First-principles data

Ag3 Hf1 S4 Tl1 (space group P-43m)
functional: BLYP
elastic constant C44: 4.98 GPa
Poisson's ratio (Hill average): 0.366
longitudinal speed of sound in a polycrystal: 2.676 km/s
transverse speed of sound in a polycrystal: 1.229 km/s
elastic Debye temperature: 131.7 K

Co3 Ni2 Pt1 (space group P2/m), under uniaxial strain of +2.25% in the [010] direction, other dimensions fixed
functional: r²SCAN
density of states within about 0.2 eV of the Fermi level: 0.774 states/eV per atom
spin polarisation near the Fermi level: -64.47 %
largest spin moment on one atom: 2.082 μB
energy relative to the unstrained cell: 7.743 meV/atom
uniaxial stress, positive in tension: 9.033 GPa

LuScTa2O8 (space group P2), +0.75% biaxial strain in the (100) plane
functional: MACE-MPA-0 (machine-learned potential)
volume: 12 Å³/atom

rhombohedral LaCuO3, +1% (0001) biaxial strain
functional: GGA-PBEsol
volume: 11 Å³/atom
experiment: unstrained LaCuO3 (R-3c): volume = 11.54 Å³/atom (diffraction)

Cs2 F6 In1 K1 (space group Fm-3m), lattice fixed to that of Cs2KNiF6
functional: PET-OMat-S (machine-learned potential)
shear modulus (Hill average): 20.04 GPa
Young's modulus (Hill average): 53.25 GPa
elastic constant C11: 101.3 GPa
elastic constant C12: 27.08 GPa
elastic constant C44: 12.93 GPa
Poisson's ratio (Hill average): 0.329

Cd1 S1 Zr3 (space group Cmcm)
functional: DFT-LDA
density of states within about 0.2 eV of the Fermi level: 0.926 states/eV per atom

CuMnO2 (space group P-1)
functional: GGA-PBEsol
volume: 11 Å³/atom
experiment: CuMnO2 (C2/m): volume = 11.38 Å³/atom (diffraction)

Zr3TiPd12 (space group P-3m1)
functional: HSE03
calculated band gap: 0.0 eV

Cd1 Ge1 Rb2 Te4 (space group I-42m)
functional: BEEF-vdW
energy of formation: -0.6 eV/atom

Ba1 Cu1 O6 Te1 (space group P312)
functional: MACE-MPA-0 (machine-learned potential)
energy of formation: -1.4 eV/atom

F30 O6 S7 (space group R-3)
functional: HSE
calculated band gap: 5.3 eV

Ag1 Al3 Fe2 (space group P4/mmm)
functional: DFT-LDA
remark: doubtful: it includes the strain energy of another functional's geometry
energy of formation: -0.3 eV/atom

Ge2 Hf1 Ta1 V2 (space group P4mm)
functional: r²SCAN
calculated band gap: 0.0 eV

Ge1 Rh1 Sc1 (space group P-62m), uniaxially strained by -0.8% along [11-20]
functional: HSE
density of states within about 0.2 eV of the Fermi level: 0.248 states/eV per atom
energy relative to the unstrained cell: 0.724 meV/atom
uniaxial stress, positive in tension: -1.814 GPa

Mn4 Ni5 (space group I4/mmm)
functional: MACE-MPA-0 (machine-learned potential)
remark: not the ground state
bulk modulus: 105 GPa

Sb1 V2 (space group I4/mmm)
functional: r2SCAN-L
volume: 16 Å³/atom